{"compound": "Tl4OCNCl3", "space_group": "R3m", "method": "HSE06", "computed electronic band gap [eV]": 3.2}
{"compound": "gadolinium(III) hydroxide", "space_group": "P2_1", "method": "r2SCAN+rVV10", "volume [Å3/atom]": 9, "experiment": "Gd(OH)3 (P63/m): volume 9.00 Å³/atom (diffraction)"}
{"compound": "Mg(HSO4)2", "space_group": "P21/c", "method": "HSE06+D3", "computed electronic band gap [eV]": 8.1}
{"compound": "WCuBa2O6", "space_group": "I4/mmm", "method": "r2SCAN", "mass density [g/cm³]": 7.61, "energy above the convex hull of competing phases [meV per atom]": 9, "atomisation energy per atom [eV/atom]": 5.80}
{"compound": "Fe2Ca7O9", "space_group": "Cm", "method": "r2SCAN+U", "volume [Å3/atom]": 13}
{"compound": "Ga2Pt2Gd", "space_group": "P4/nmm", "method": "r2SCAN", "magnetic moment [μB per atom]": 0.0}
{"compound": "OsTl2Br6", "space_group": "I4/m", "method": "r2SCAN", "mass density [g/cm³]": 6.46, "energy above the convex hull of competing phases [meV per atom]": -55, "atomisation energy per atom [eV/atom]": 2.88}
{"compound": "KSbCl6", "space_group": "Fm-3m", "method": "r2SCAN+rVV10", "formation energy from the elements [eV/atom]": -1.2}
{"compound": "AgAu4I5", "space_group": "P-421m", "method": "r2SCAN+rVV10", "magnetic moment [μB per atom]": 0.0}
{"compound": "GaIn2NiO6", "space_group": "Amm2", "method": "r2SCAN+U", "mass density [g/cm³]": 6.63}
{"compound": "GaYBa2Te5", "space_group": "Cmc2_1", "method": "r2SCAN", "volume [Å3/atom]": 36, "experiment": "volume 34.73 Å³/atom (153 K, diffraction)"}
{"compound": "Al3BO6", "space_group": "P21", "method": "r2SCAN", "bulk modulus K [GPa]": 228}
{"compound": "ZnGdI5", "space_group": "C2/c", "method": "r2SCAN", "formation energy from the elements [eV/atom]": -1.2}
{"compound": "Li2CrO3", "space_group": "R-3c", "method": "r2SCAN+U", "magnetic moment [μB per atom]": 0.3}
{"compound": "AlAgTl2F6", "space_group": "Fm-3m", "method": "PBE0", "computed electronic band gap [eV]": 5.8}
{"compound": "Pt2HgCs2Se4", "space_group": "Fmmm", "method": "r2SCAN", "mass density [g/cm³]": 6.79, "energy above the convex hull of competing phases [meV per atom]": 100, "atomisation energy per atom [eV/atom]": 3.31}